Computed values

bismuth antimonate (BiSbO4) (space group Cmmm), under biaxial strain of +1.6% in the (001) plane by PBEsol (remark: without LO-TO splitting) → highest zone-center phonon 661 cm⁻¹; vs experimental value: unstrained BiSbO4 (C2/c): highest zone-centre phonon 783 cm⁻¹ (powder, Raman)
CdHg3S2Te2 (space group P4/mmm) by PET-MAD-S 1.6 (machine-learned potential) (remark: without LO-TO splitting) → highest zone-center phonon 183 cm⁻¹
Cr2Ti5N7 (space group C2/m), ordered, space group C2/m, 38% unlike pairs by SevenNet-0 (machine-learned potential) (remark: without LO-TO splitting) → highest zone-center phonon 635 cm⁻¹
Ga2PAs (space group P3m1), under biaxial strain of -3% in the (0001) plane by PBEsol (remark: without LO-TO splitting) → highest zone-center phonon 364 cm⁻¹
Al2GaRu2Pt (space group Cmmm) by PET-OMat-S (machine-learned potential) (remark: without LO-TO splitting) → highest zone-center phonon 325 cm⁻¹
cinnabar (HgS) (space group P3221), -2% biaxial strain in the (0001) plane by PET-OMat-S+D3(BJ) (machine-learned potential) (remark: without LO-TO splitting) → highest zone-center phonon 317 cm⁻¹; vs experimental value: unstrained HgS (cinnabar, P3121): highest zone-centre phonon 347.6 cm⁻¹ (powder, Raman spectroscopy)
bct silicon (space group I4/mmm) by PBEsol (remark: without LO-TO splitting) → highest zone-center phonon 533 cm⁻¹; vs experimental value: Si (diamond, Fd-3m): highest zone-centre phonon 520.2 cm⁻¹ (single crystal, 298 K, Raman scattering)
BeZn3S4 (space group P3m1) by PBEsol (remark: without LO-TO splitting) → highest zone-center phonon 581 cm⁻¹
MgNaAs (space group P4/nmm), under biaxial strain of -0.75% in the (001) plane by PBEsol (remark: without LO-TO splitting) → highest zone-center phonon 312 cm⁻¹
LaNbO4 (space group I41/a), +0.5% biaxial strain in the (001) plane by PET-MAD-S 1.6+D3(BJ) (machine-learned potential) (remark: without LO-TO splitting) → highest zone-center phonon 759 cm⁻¹; vs experimental value: LaNbO4 (C2/c): highest zone-centre phonon 803 cm⁻¹ (at room temperature, by Raman spectroscopy, on a polycrystal)
Mg2Co3Ni3C2 (space group P4mm) by PET-OMat-S (machine-learned potential) (remark: without LO-TO splitting) → highest zone-center phonon 698 cm⁻¹
NaFeS2O8 (space group C2/m) by PET-OMat-S (machine-learned potential) (remark: without LO-TO splitting) → highest zone-center phonon 1218 cm⁻¹